Relaxed structures from a DFT study of Co on Zr's site in PbZrO3 (Pbam)

They can include metastable forms and reference structures, such as a clean host or a free molecule. Learned potentials proposed many of the starting structures, and made any amorphous part.

A periodic cell (CoO48Pb16Zr15, charge +5, net moment 8 μB), relaxed in DD-RSH-CAM:
80
Lattice="-5.9157 0 8.2202 5.9157 0 8.2202 0 11.8259 0" pbc="T T T"
O -0.315 9.137 1.842
O 0.21 3.392 1.927
Zr -1.373 7.422 2.093
O 0.128 0.089 2.497
O 0.453 6.425 2.621
Pb 1.981 7.423 3.754
O 1.488 4.117 4.002
Pb -1.817 4.373 4.039
O -1.307 1.808 4.102
O -1.741 7.673 4.136
O 1.446 9.507 4.1
Pb 1.041 1.467 4.167
Pb -1.207 10.275 4.233
O 2.625 6.116 5.423
O 0.106 11.824 5.638
O -2.948 5.842 6.023
O 2.938 11.809 6.011
O -2.871 11.717 6.052
Zr -1.568 1.446 6.162
Zr 4.285 1.463 6.167
O 3.166 3.192 6.174
Zr 1.385 4.445 6.233
O -0.119 5.8 6.195
Zr -1.389 7.33 6.151
Zr 1.557 10.289 6.182
Zr -4.401 10.373 6.174
O -0.269 9.046 6.293
O 0.14 2.848 6.409
O -2.858 3.001 6.442
O -3.254 8.619 6.412
O 2.845 8.778 6.534
Pb -1.771 4.415 7.924
Pb -4.798 1.468 7.966
O -1.169 1.101 8.194
O 1.831 4.648 8.194
O -1.748 7.146 8.24
O 4.232 7.091 8.211
Pb -3.996 7.375 8.18
Pb 4.68 10.212 8.15
Pb -1.184 10.255 8.218
O 1.169 10.514 8.195
O -4.703 10.573 8.238
O 4.721 1.357 8.262
Pb 1.113 1.561 8.27
O -4.278 5.048 8.302
Pb 1.841 7.459 8.297
Pb 4.154 4.382 8.489
O 0.111 2.861 10.038
O -2.878 3.103 10.007
O -3.336 8.521 10.036
O 3.106 2.985 10.139
O 2.734 8.637 10.124
Zr -1.285 7.301 10.237
O -0.231 9.016 10.158
Zr -4.457 10.37 10.232
Zr -1.49 1.311 10.291
Zr 4.285 1.34 10.299
Zr 1.417 4.395 10.282
Co -4.302 4.718 10.283
Zr 1.525 10.337 10.274
O 3.263 5.704 10.41
O 0.165 5.982 10.36
O 3.018 11.705 10.361
O -2.901 11.695 10.462
O 0.034 11.817 10.524
O -2.868 5.851 10.68
O -1.281 1.708 12.332
O 1.64 4.202 12.331
O -1.767 7.825 12.255
O 1.36 9.999 12.345
Pb -1.179 10.262 12.256
Pb 1.82 7.555 12.368
Pb 1.074 1.56 12.469
Pb -1.76 4.367 12.504
O -0.214 5.826 14.128
O 0.1 0.1 14.256
Zr 1.333 4.545 14.331
Zr -1.472 7.429 14.376
O 0.211 2.832 14.49
O -0.217 8.97 14.516

A periodic cell (CoO48Pb16Zr15, charge +5, net moment 2 μB), relaxed in DD-RSH-CAM:
80
Lattice="-5.9157 0 8.2202 5.9157 0 8.2202 0 11.8259 0" pbc="T T T"
O 0.114 3.157 1.754
O -0.21 9.036 1.904
Zr -1.202 7.178 2.064
O 0.301 5.899 2.258
O 0.379 0.527 2.616
Pb 1.784 7.39 3.944
O 1.605 3.571 4.08
Pb -1.806 4.271 4.128
O -1.58 7.615 4.103
O 1.28 10.03 4.073
Pb -1.119 10.079 4.11
O -1.341 1.904 4.164
Pb 0.995 1.496 4.468
O 2.774 5.843 5.611
O -0.066 0.043 5.742
O 2.622 0.422 5.654
O -3.148 6.057 6.026
O -3.181 0.16 6.109
O -0.149 5.796 6.131
Zr 1.511 10.309 6.123
Zr -1.656 1.445 6.225
Zr 4.377 1.477 6.193
Zr -1.466 7.34 6.185
Zr -4.397 10.311 6.166
O 0.291 2.684 6.293
O -2.763 3.168 6.334
O 3.318 3.29 6.294
Zr 1.315 4.473 6.255
O 2.86 8.801 6.291
O -0.169 9.026 6.288
O -3.044 8.882 6.39
O -1.216 1.258 8.24
O 4.71 1.289 8.227
Pb -4.743 1.5 8.219
Pb -1.89 4.466 8.224
O 1.789 4.566 8.204
O 4.266 7.124 8.18
Pb -4.125 7.366 8.181
Pb -1.128 10.217 8.207
O 1.226 10.625 8.184
Pb 1.154 1.592 8.278
Pb 4.142 4.342 8.321
O -4.17 4.775 8.309
O -1.799 7.087 8.277
Pb 4.76 10.037 8.276
O -4.798 10.718 8.265
Pb 1.906 7.44 8.431
O -3.119 2.918 9.973
O 0.149 2.88 10.009
O -3.178 8.653 10.129
O 2.771 8.736 10.122
O -0.167 9 10.069
O 3.18 3.059 10.165
Zr -1.432 1.406 10.29
Zr 4.358 1.441 10.332
Co -4.382 4.37 10.297
Zr 1.413 4.425 10.315
Zr -1.302 7.375 10.293
Zr -4.253 10.366 10.299
Zr 1.606 10.4 10.279
O 3.049 5.917 10.411
O 0.157 6.006 10.353
O -2.753 11.695 10.434
O 3.094 11.767 10.397
O 0.04 0.075 10.643
O -2.761 5.375 10.897
Pb 1.92 7.438 12.15
Pb -1.106 10.303 12.24
O -1.385 2.32 12.275
O -1.643 7.65 12.28
O 1.337 10.077 12.326
O 1.693 4.177 12.352
Pb 1.214 1.518 12.533
Pb -2.005 4.37 12.671
O -0.199 0.021 13.922
O -0.443 5.475 13.917
Zr -1.474 7.4 14.298
Zr 1.385 4.467 14.39
O 0.307 2.687 14.566
O -0.114 8.861 14.569

A periodic cell (CoO48Pb16Zr15, charge +5, net moment 6 μB), relaxed in DD-RSH-CAM:
80
Lattice="-5.9157 0 8.2202 5.9157 0 8.2202 0 11.8259 0" pbc="T T T"
O 0.074 3.091 1.757
O -0.224 9.062 1.903
Co 1.458 4.501 2.071
Zr -1.261 7.242 2.061
O 0.294 5.922 2.26
O 0.371 0.5 2.627
Pb 1.818 7.456 3.996
O 1.599 3.544 4.125
Pb -1.814 4.266 4.137
O -1.58 7.625 4.101
O 1.283 10.023 4.076
Pb -1.125 10.108 4.11
O -1.339 1.897 4.164
Pb 1.001 1.485 4.471
O 2.779 5.842 5.614
O -0.062 0.041 5.741
O 2.619 0.422 5.654
O -3.145 6.072 5.996
O -3.185 0.162 6.093
O -0.137 5.798 6.129
Zr 1.508 10.302 6.133
Zr -1.653 1.446 6.232
Zr 4.382 1.475 6.193
Zr 1.318 4.46 6.244
Zr -1.461 7.338 6.177
Zr -4.398 10.309 6.161
O 0.276 2.68 6.324
O -2.756 3.169 6.312
O 3.33 3.289 6.309
O 2.855 8.789 6.258
O -0.164 9.021 6.289
O -3.042 8.884 6.407
O -1.225 1.241 8.242
O 4.703 1.265 8.222
Pb -4.737 1.477 8.241
Pb -1.888 4.454 8.222
O 1.798 4.579 8.2
O -4.183 4.781 8.245
O 4.263 7.134 8.184
Pb -4.107 7.392 8.151
Pb -1.131 10.203 8.227
O 1.232 10.614 8.188
Pb 1.154 1.576 8.278
Pb 4.134 4.333 8.336
O -1.794 7.085 8.277
Pb 4.753 10.072 8.264
O -4.806 10.722 8.264
Pb 1.873 7.4 8.446
O 0.129 2.889 9.987
O -3.077 2.961 9.957
O -3.166 8.666 10.134
O 2.782 8.715 10.124
O -0.157 8.988 10.068
O 3.147 3.036 10.155
Zr -1.435 1.414 10.295
Zr 4.359 1.438 10.332
Zr 1.41 4.408 10.31
O 0.191 6.024 10.331
Zr -1.306 7.353 10.299
Zr -4.255 10.372 10.302
Zr 1.612 10.391 10.281
O 3.05 5.925 10.404
O -2.766 11.712 10.431
O 3.11 11.737 10.396
O 0.042 0.064 10.63
O -2.674 5.383 10.909
Pb 1.902 7.399 12.166
Pb -1.105 10.301 12.228
O -1.394 2.319 12.276
O 1.697 4.188 12.337
O -1.632 7.663 12.287
O 1.343 10.073 12.325
Pb 1.232 1.495 12.562
Pb -1.992 4.367 12.68
O -0.195 0.013 13.918
O -0.437 5.477 13.912
Zr -1.469 7.397 14.309
Zr 1.386 4.456 14.397
O 0.305 2.679 14.545
O -0.11 8.86 14.578

A periodic cell (CoO48Pb16Zr15, charge +4, net moment 3 μB), relaxed in DD-RSH-CAM:
80
Lattice="-5.9157 0 8.2202 5.9157 0 8.2202 0 11.8259 0" pbc="T T T"
O -0.083 8.849 1.71
O 0.169 2.881 1.87
O 0.153 5.75 2.022
O 0.018 11.793 2.465
O 1.593 4.229 3.849
Pb 1.01 1.407 4.067
O -1.356 1.772 4.068
O -1.638 7.609 4.099
O 1.432 9.472 4.063
Pb -1.818 4.296 4.176
Pb 2 7.403 4.442
Pb -1.309 10.277 4.413
O 3.06 5.886 5.644
O 0.115 0.013 5.654
O 0.425 6.285 5.678
O -2.835 5.878 5.92
O -2.825 11.733 6.039
O 2.995 11.707 5.994
O 0.075 3.016 6.131
O 3.094 3.105 6.075
Zr 4.288 1.402 6.182
Zr -1.509 1.487 6.165
Zr 1.481 4.394 6.203
Zr -1.334 7.349 6.182
O -3.171 8.693 6.217
Zr 1.502 10.321 6.222
Zr -4.357 10.393 6.183
O -2.812 3.031 6.258
Zr -4.439 4.455 6.265
O 2.633 8.541 6.252
O -0.329 9.127 6.254
Pb -4.815 1.422 8.063
O 4.694 1.346 8.226
O -1.317 1.544 8.216
O 1.721 4.64 8.168
O -1.652 7.146 8.23
O 4.145 7.22 8.182
Pb 4.783 10.162 8.23
O 1.328 10.307 8.186
O -4.721 10.612 8.228
Pb -1.722 4.118 8.28
O -4.087 4.642 8.335
Pb 1.784 7.537 8.276
Pb -4.058 7.394 8.361
Pb 4.041 4.387 8.534
Pb -1.305 10.22 8.47
Pb 1.135 1.465 8.641
O -2.947 8.946 9.831
O 3.058 2.978 10.069
O 2.821 8.723 10.125
O -0.186 8.989 10.143
O -0.037 0.033 10.172
O 0.153 2.875 10.163
O -2.794 3.229 10.179
Co -4.316 4.419 10.182
Zr 4.285 1.337 10.286
Zr -1.648 1.413 10.318
Zr 1.369 4.498 10.348
O 3.151 5.739 10.316
Zr -1.411 7.398 10.319
Zr 4.41 7.443 10.309
Zr -4.415 10.283 10.291
Zr 1.507 10.319 10.314
O 2.858 11.82 10.283
O -3.04 0.008 10.435
O -0.087 5.882 10.413
O -3.336 6.395 10.853
O -1.291 1.687 12.329
O 1.264 10.147 12.347
Pb -1.724 4.238 12.405
O 1.671 4.248 12.355
O -1.635 7.841 12.376
Pb 1.082 1.638 12.529
Pb -1.168 10.193 12.48
Pb 1.857 7.398 12.65
O 0.095 0.135 14.252
O 0.161 6.003 14.295
O 0.191 2.877 14.435
Zr -1.316 7.308 14.436
O -0.25 9.069 14.523

A periodic cell (CoO48Pb16Zr15, charge +4, net moment 7 μB), relaxed in DD-RSH-CAM with forces of up to 0.13 eV/Å left:
80
Lattice="-5.9157 0 8.2202 5.9157 0 8.2202 0 11.8259 0" pbc="T T T"
O -0.111 8.875 1.714
O 0.258 3.014 1.912
O 0.056 5.825 2.067
O 0.056 0.019 2.424
O 1.647 4.255 3.909
Pb 1.011 1.428 4.083
O -1.348 1.76 4.073
O -1.665 7.645 4.104
O 1.426 9.457 4.054
Pb -1.813 4.279 4.185
Pb 1.979 7.385 4.439
Pb -1.316 10.258 4.433
O 0.118 0.011 5.657
O 3.045 5.888 5.653
O 0.414 6.293 5.682
O -2.838 5.886 5.897
O -2.822 11.724 6.044
O 3.004 11.691 6.003
O 0.085 3.007 6.12
O 3.099 3.091 6.115
Zr 4.286 1.397 6.191
Zr -1.51 1.48 6.168
Zr 1.492 4.389 6.199
Zr -1.338 7.346 6.179
O 2.626 8.543 6.25
O -3.183 8.689 6.231
O -0.34 9.13 6.245
Zr 1.497 10.317 6.221
Zr -4.361 10.395 6.181
O -2.807 3.03 6.251
Zr -4.436 4.457 6.256
Pb -4.828 1.412 8.058
O 4.7 1.332 8.237
O -1.291 1.519 8.209
O 1.733 4.631 8.176
O -1.663 7.14 8.223
O 4.138 7.229 8.173
Pb 4.771 10.153 8.219
O 1.315 10.299 8.184
O -4.722 10.593 8.223
Pb -1.699 4.11 8.314
O -4.051 4.677 8.318
Pb -4.061 7.438 8.317
Pb 1.777 7.548 8.275
Pb 4.043 4.406 8.521
Pb -1.305 10.241 8.489
Pb 1.135 1.459 8.627
O -2.974 8.906 9.829
O 3.117 3 10.09
Co -4.357 4.508 10.148
O 2.796 8.73 10.103
O -0.013 0.016 10.164
O 0.196 2.853 10.167
O -2.706 3.195 10.189
O -0.196 8.972 10.153
Zr 4.288 1.323 10.293
Zr -1.638 1.406 10.319
Zr 1.378 4.499 10.345
O 3.116 5.769 10.32
Zr -1.418 7.389 10.305
Zr 4.395 7.457 10.313
Zr -4.419 10.28 10.286
Zr 1.501 10.323 10.317
O 2.868 11.822 10.287
O -0.108 5.862 10.401
O -3 11.787 10.417
O -3.375 6.301 10.847
O -1.284 1.675 12.34
O 1.677 4.242 12.348
O 1.263 10.155 12.347
Pb -1.734 4.202 12.367
O -1.688 7.813 12.353
Pb 1.086 1.642 12.529
Pb -1.183 10.18 12.48
Pb 1.851 7.395 12.648
O 0.106 0.139 14.27
O 0.157 6.002 14.297
Zr -1.331 7.298 14.429
O 0.201 2.87 14.452
O -0.263 9.062 14.494

A periodic cell (CoO48Pb16Zr15, charge +6, net moment 5 μB), relaxed in DD-RSH-CAM:
80
Lattice="-5.9157 0 8.2202 5.9157 0 8.2202 0 11.8259 0" pbc="T T T"
O -0.119 8.942 1.819
O 0.381 2.734 1.976
Zr -1.445 7.389 2.069
Zr 1.496 10.226 2.086
Co 1.311 4.4 2.242
O -0.108 0.075 2.546
O -0.448 5.468 2.553
Pb 1.05 1.52 3.704
Pb -1.94 4.466 3.699
O -1.39 2.358 4.123
O -1.699 7.833 4.071
O 1.47 9.469 4.071
O 1.592 3.533 4.181
Pb -1.316 10.303 4.197
Pb 2.021 7.338 4.469
O 0.351 0.333 5.373
O -2.458 5.545 5.502
O 0.46 6.332 5.629
O 3.075 5.842 5.799
O 3.152 11.648 5.982
O -2.698 11.75 5.97
Zr 4.38 1.454 6.144
Zr -1.311 7.39 6.051
Zr 1.591 10.38 6.088
Zr -1.541 1.647 6.157
Zr 1.509 4.353 6.162
O -0.307 9.196 6.221
Zr -4.266 10.473 6.158
O 2.692 8.608 6.259
O -3.173 8.652 6.266
O 3.071 3.021 6.441
O -2.947 2.977 6.622
O -0.006 3.069 6.621
O -1.735 7.108 8.11
Pb -4.058 7.593 8.134
Pb 4.824 10.191 8.128
O 1.221 10.543 8.095
O -1.256 1.177 8.194
O 4.689 1.392 8.243
Pb -4.719 1.667 8.171
Pb 4.167 4.31 8.17
O 1.724 4.711 8.193
O 4.235 7.167 8.207
Pb 1.851 7.533 8.222
Pb -1.158 10.288 8.18
O -4.639 10.524 8.237
Pb 1.087 1.604 8.267
Pb -1.636 4.326 8.278
O -4.357 4.692 8.437
O -3.014 8.856 9.914
O 0.149 2.84 10.046
O -2.703 3.223 10.094
O 3.247 3.267 10.132
O 2.828 8.77 10.066
O -0.07 8.9 10.051
Zr 4.302 1.468 10.204
Zr 1.303 4.552 10.199
Zr -1.392 7.508 10.222
Zr 1.53 10.414 10.231
Zr -1.619 1.438 10.28
O -0.277 5.785 10.322
O 2.87 0.119 10.365
O -0.071 11.813 10.466
O 2.835 5.972 10.62
O -3.346 0.319 10.771
O -3.562 5.932 11.053
Pb -1.846 4.327 12.08
Pb 1.076 1.492 12.185
O -1.303 1.778 12.311
O 1.662 4.07 12.255
O -1.722 7.649 12.301
Pb 1.826 7.646 12.316
O 1.436 10.108 12.304
Pb -1.115 10.318 12.561
O 0.086 0.016 14.13
Zr 1.479 4.354 14.233
O 0.28 5.991 14.351
Zr -1.251 7.252 14.407
O 0.162 2.896 14.537
O -0.211 9.021 14.48

A periodic cell (CoO48Pb16Zr15, charge +6, net moment 3 μB), relaxed in DD-RSH-CAM with forces of up to 0.12 eV/Å left:
80
Lattice="-5.9157 0 8.2202 5.9157 0 8.2202 0 11.8259 0" pbc="T T T"
O 0.385 3.246 1.699
O -0.165 8.927 1.787
Co 1.415 4.726 2.13
Zr -1.447 7.403 2.082
O -0.005 0.15 2.507
O -0.472 5.59 2.546
Pb -1.908 4.459 3.678
Pb 1.108 1.497 4.04
O 1.516 4.194 3.969
O -1.332 2.299 4.08
O -1.749 7.816 4.116
O 1.462 9.479 4.056
Pb -1.299 10.309 4.266
Pb 2.022 7.397 4.485
O -2.425 5.471 5.495
O 0.102 0.07 5.577
O 0.466 6.333 5.645
O 3.077 5.912 5.75
Zr -1.299 7.33 6.047
O -2.779 11.705 6.029
O 3.008 11.724 5.964
Zr 4.319 1.409 6.13
Zr 1.514 10.359 6.142
Zr -1.532 1.563 6.159
O 3.078 3.089 6.2
Zr 1.506 4.404 6.239
O -0.342 9.122 6.241
Zr -4.348 10.393 6.167
O 2.663 8.607 6.281
O 0.118 2.942 6.402
O -3.244 8.581 6.399
O -2.992 2.893 6.619
Pb -4.749 1.463 7.907
O -1.721 7.027 8.126
O 1.222 10.453 8.15
O -1.21 1.226 8.179
Pb 4.373 4.149 8.168
O 1.68 4.682 8.197
O 4.214 7.215 8.212
Pb -3.965 7.4 8.181
Pb 1.844 7.519 8.226
Pb 4.787 10.129 8.165
Pb -1.232 10.251 8.213
O -4.717 10.564 8.235
Pb 1.093 1.551 8.287
O 4.572 1.559 8.262
Pb -1.768 4.257 8.332
O -4.083 5.119 8.465
O -3.068 8.769 9.786
O 0.272 2.769 10.11
O 2.756 8.716 10.128
O -0.174 8.922 10.147
O -2.612 3.153 10.173
O 3.32 3.285 10.19
Zr 1.313 4.524 10.21
Zr -1.435 7.416 10.246
Zr -4.393 10.258 10.246
Zr -1.631 1.343 10.264
Zr 4.322 1.382 10.262
Zr 1.499 10.381 10.254
O 0.011 0.002 10.423
O 2.9 0.074 10.405
O -0.258 5.77 10.377
O -3.047 11.779 10.492
O 2.799 5.961 10.674
O -3.464 6.212 10.914
Pb 1.087 1.486 12.116
Pb -1.754 4.197 12.164
Pb 1.799 7.543 12.228
O -1.278 1.716 12.321
O 1.623 4.064 12.29
O -1.699 7.769 12.315
O 1.33 10.128 12.343
Pb -1.176 10.164 12.417
Zr 1.503 4.373 14.251
O 0.289 6.021 14.325
O 0.128 0.173 14.374
Zr -1.257 7.253 14.428
O -0.263 9.069 14.49
O 0.115 3.004 14.627

A periodic cell (CoO48Pb16Zr15, charge +6, net moment 7 μB), relaxed in DD-RSH-CAM:
80
Lattice="-5.9157 0 8.2202 5.9157 0 8.2202 0 11.8259 0" pbc="T T T"
O 0.272 3.114 1.768
O -0.167 8.922 1.793
Co 1.344 4.726 2.063
Zr -1.445 7.399 2.083
O -0.002 0.128 2.518
O -0.43 5.563 2.526
Pb -1.918 4.438 3.678
O 1.635 4.196 3.954
Pb 1.116 1.479 4.063
O -1.354 2.286 4.095
O -1.73 7.802 4.118
O 1.458 9.497 4.064
Pb -1.3 10.301 4.26
Pb 2.037 7.412 4.498
O -2.406 5.46 5.49
O 0.089 0.068 5.587
O 0.48 6.335 5.665
O 3.098 5.914 5.772
O 2.98 11.737 5.944
O -2.791 11.71 6.031
Zr 4.315 1.394 6.116
Zr -1.286 7.317 6.051
Zr 1.502 10.36 6.145
Zr -1.544 1.555 6.153
O 3.088 3.094 6.236
Zr 1.506 4.417 6.228
O -0.343 9.117 6.25
Zr -4.362 10.404 6.174
O 2.663 8.607 6.272
O 0.123 2.952 6.375
O -3.253 8.57 6.389
O -2.992 2.9 6.622
Pb -4.752 1.487 7.915
Pb 4.333 4.127 8.111
O -1.733 7.017 8.13
O -1.21 1.243 8.176
O 4.554 1.525 8.243
O 1.684 4.688 8.192
O 4.218 7.228 8.221
Pb -3.954 7.416 8.172
Pb 1.85 7.521 8.222
Pb 4.779 10.126 8.171
Pb -1.227 10.248 8.228
O 1.227 10.457 8.154
O -4.726 10.562 8.238
Pb 1.093 1.566 8.28
Pb -1.768 4.247 8.321
O -4.117 5.082 8.441
O -3.073 8.771 9.783
O 0.263 2.784 10.11
O -2.651 3.159 10.148
O 2.76 8.716 10.138
O -0.184 8.936 10.139
O 3.31 3.272 10.191
Zr 1.313 4.531 10.204
Zr -1.639 1.353 10.256
Zr 4.345 1.394 10.251
Zr -1.442 7.424 10.277
Zr -4.404 10.264 10.252
Zr 1.513 10.393 10.254
O 0.011 0.014 10.419
O 2.904 0.081 10.409
O -0.243 5.79 10.373
O -3.039 11.773 10.475
O 2.829 5.95 10.671
O -3.433 6.254 10.984
Pb 1.093 1.504 12.098
Pb -1.771 4.204 12.144
Pb 1.804 7.562 12.229
O -1.291 1.729 12.309
O 1.629 4.074 12.287
O -1.651 7.787 12.345
O 1.335 10.12 12.343
Pb -1.161 10.167 12.41
Zr 1.505 4.377 14.258
O 0.316 6.039 14.341
O 0.116 0.161 14.351
Zr -1.236 7.256 14.433
O -0.26 9.078 14.505
O 0.115 3.011 14.64

A periodic cell (CoO48Pb16Zr15, charge -4, net moment 3 μB), relaxed in DD-RSH-CAM:
80
Lattice="-5.9157 0 8.2202 5.9157 0 8.2202 0 11.8259 0" pbc="T T T"
O 0.153 2.769 1.894
O -0.268 9.069 1.892
O 0.467 6.494 2.002
Co 1.363 4.582 2.069
Zr -1.438 7.36 2.056
O -0.03 11.772 2.303
Pb -1.598 4.487 3.634
Pb 1.714 7.325 3.77
Pb 1.153 1.874 3.902
O -1.259 1.632 4.11
O 1.497 4.191 4.103
O -1.563 7.524 4.101
O 1.261 10.085 4.108
Pb -1.061 10.411 4.052
O 2.943 5.885 5.901
O -3.053 5.951 5.883
O -0.104 11.658 6.045
O 3.032 11.732 6.047
O -2.974 0.023 6.071
Zr -1.543 1.496 6.148
O 2.945 2.891 6.122
O -3.042 8.801 6.145
Zr 1.581 10.371 6.131
Zr 4.318 1.5 6.178
Zr 1.465 4.484 6.216
O -0.01 5.873 6.16
Zr -1.411 7.304 6.198
Zr -4.306 10.354 6.171
O 0.144 2.806 6.37
O -0.122 8.878 6.422
O -2.892 2.986 6.51
O 2.831 8.771 6.451
Pb -1.054 10.307 8.021
O 4.679 1.2 8.217
O -1.207 1.252 8.216
Pb 1.135 1.738 8.191
O -4.239 4.728 8.218
O 4.185 7.121 8.229
O -1.826 7.158 8.229
Pb 1.814 7.588 8.196
Pb 4.776 10.216 8.185
O -4.686 10.504 8.208
O 1.247 10.497 8.204
Pb -4.78 1.69 8.252
Pb -1.952 4.284 8.331
O 1.721 4.468 8.262
Pb -4.28 7.198 8.317
Pb 4.443 4.463 8.685
O 2.814 8.765 10.033
O -0.119 8.933 10.012
O 0.158 2.793 10.055
O -2.747 3.018 10.17
O -3.212 8.676 10.233
Zr -1.511 1.357 10.271
Zr 4.347 1.382 10.264
O 3.152 3.074 10.27
Zr 1.324 4.484 10.295
O -0.119 5.848 10.309
Zr -1.406 7.408 10.257
Zr -4.378 10.371 10.255
Zr 1.511 10.357 10.28
O -2.989 11.811 10.344
O 2.978 11.762 10.385
O 0.009 11.786 10.516
O -2.901 5.906 10.628
O 2.729 5.999 10.665
Pb -1.995 4.375 12.101
O -1.261 1.676 12.323
O 1.331 4.104 12.338
O -1.516 7.636 12.328
O 1.294 10.048 12.322
Pb 1.066 1.563 12.443
Pb 1.853 7.375 12.474
Pb -1.055 10.289 12.547
O 0.001 11.77 14.062
Zr 1.427 4.457 14.329
O 0.039 5.949 14.344
Zr -1.467 7.288 14.329
O -0.22 9.006 14.514
O 0.204 2.734 14.552

A periodic cell (CoO48Pb16Zr15, charge +7, atomic moments summing to 1.9 μB), relaxed in r2SCAN with forces of up to 0.16 eV/Å left:
80
Lattice="-5.9157 0 8.2202 5.9157 0 8.2202 0 11.8259 0" pbc="T T T"
O -0.071 8.926 1.758
O 0.495 2.744 1.879
Co 1.42 4.323 2.183
O -0.164 5.234 2.442
O -0.089 0.057 2.562
Pb 1.102 1.544 3.728
Pb -1.847 4.446 3.75
O 1.554 3.731 4.003
O -1.351 2.295 4.098
O -1.667 7.786 4.064
O 1.464 9.489 4.083
Pb -1.368 10.362 4.201
Pb 1.952 7.335 4.374
O 0.34 0.332 5.435
O -2.495 5.525 5.586
O 0.419 6.304 5.627
O 3.064 5.864 5.718
O 3.168 11.644 5.993
O -2.672 11.693 5.953
Zr 4.375 1.515 6.148
Zr -1.394 7.397 6.07
Zr 1.554 10.373 6.125
Zr -1.489 1.612 6.181
Zr 1.484 4.415 6.192
Zr -4.305 10.395 6.171
O 2.996 3.012 6.328
O -3.209 8.545 6.289
O -0.311 9.167 6.311
O 2.721 8.633 6.35
O -2.928 2.964 6.629
O 0.002 3.077 6.575
Pb -4.629 1.575 8.134
O -1.799 6.835 8.15
Pb 4.726 10.388 8.094
O 1.192 10.687 8.116
O -1.232 1.114 8.201
O 4.715 1.256 8.236
Pb 1.2 1.583 8.198
O 1.743 4.818 8.19
O 4.258 6.979 8.205
Pb 1.688 7.484 8.173
Pb -1.278 10.35 8.208
O -4.632 10.698 8.237
Pb -1.959 4.454 8.298
Pb 4.314 4.459 8.308
Pb -4.275 7.327 8.307
O -4.273 4.789 8.431
O 2.859 8.809 9.932
O -2.985 8.873 9.883
O 0.148 2.81 10.031
O -0.044 8.845 9.957
O 3.226 3.215 10.1
Zr 4.292 1.442 10.206
O -2.808 3.352 10.15
Zr 1.316 4.493 10.214
Zr -1.429 7.474 10.234
Zr 4.371 7.536 10.238
Zr 1.467 10.387 10.241
Zr -1.513 1.438 10.291
Zr -4.413 10.258 10.27
O 2.862 0.096 10.392
O -0.238 5.77 10.375
O -0.136 11.758 10.537
O 3.009 5.879 10.624
O -3.285 0.324 10.768
O -3.458 6.001 10.858
Pb -1.761 4.42 12.181
Pb 1.168 1.514 12.31
O -1.281 1.833 12.316
O 1.639 4.067 12.299
O -1.709 7.701 12.29
O 1.484 10.015 12.297
Pb 1.713 7.554 12.446
Pb -1.239 10.394 12.538
O 0.114 0.038 14.074
Zr 1.458 4.399 14.321
O 0.287 6.084 14.293
Zr -1.317 7.34 14.416
O -0.217 9.079 14.497
O 0.141 2.909 14.571
